Computed values

DFT (r2SCAN) run on Al2 Ir3 Sc1 (space group P4/mmm) finished: average volume per atom = 14.4 Å³/atom
PET-OMat-S (machine-learned potential) run on F6 Fe1 V1 (space group R-3) finished: average volume per atom = 13.7 Å³/atom
PET-OMAD-S (machine-learned potential) run on ordered MgS0.5Se0.5 (space group R-3m) finished: average volume per atom = 18.8 Å³/atom
MACE-MPA-0+D3(BJ) (machine-learned potential) run on ordered Sc0.5In0.5N (space group P4/nmm) finished: average volume per atom = 12.0 Å³/atom
HSE06+D3(BJ) run on Nb3 Se1 Te8 (space group C2/m) finished: average volume per atom = 25.2 Å³/atom
MACE-MPA-0 (machine-learned potential) run on Br2 Ca1 Cl4 Sb1 Tl1 (space group C2), uniaxially strained by -1.5% along [001] finished: average volume per atom = 36.3 Å³/atom
MACE-MPA-0 (machine-learned potential) run on P2SSe2 (space group Immm) finished: average volume per atom = 21.1 Å³/atom
DFT (r2SCAN) run on C1 N1 Ta1 V1 (space group P-6m2) finished: average volume per atom = 11.6 Å³/atom
PET-OMat-S (machine-learned potential) run on As1 S2 Y3 (space group P-3m1) finished: average volume per atom = 22.3 Å³/atom
PET-OMAD-S (machine-learned potential) run on SrAl5 (space group F-43m) finished: average volume per atom = 20.3 Å³/atom
DFT-PBEsol run on Al5 Cu3 (space group Fmm2) finished: average volume per atom = 14.0 Å³/atom
PET-OMat-S (machine-learned potential) run on ordered Cs0.5K0.5MgSb0.25P0.75 (space group I4mm) finished: average volume per atom = 30.1 Å³/atom
r2SCAN+D3(BJ) run on CeOHI (space group R-3m) finished: average volume per atom = 18.5 Å³/atom
DFT-PBEsol run on Al1 C1 O1 Y1 (space group P6_3mc) finished: average volume per atom = 13.2 Å³/atom
GFN1-xTB (tight binding) run on Ge9C (space group R3m), +1.6% uniaxial strain along [0001] finished: average volume per atom = 22.2 Å³/atom
AM05 run on hexagonal gallium(III) nitride finished: average volume per atom = 11.3 Å³/atom; vs lab value: volume 11.52 Å³/atom (diffraction)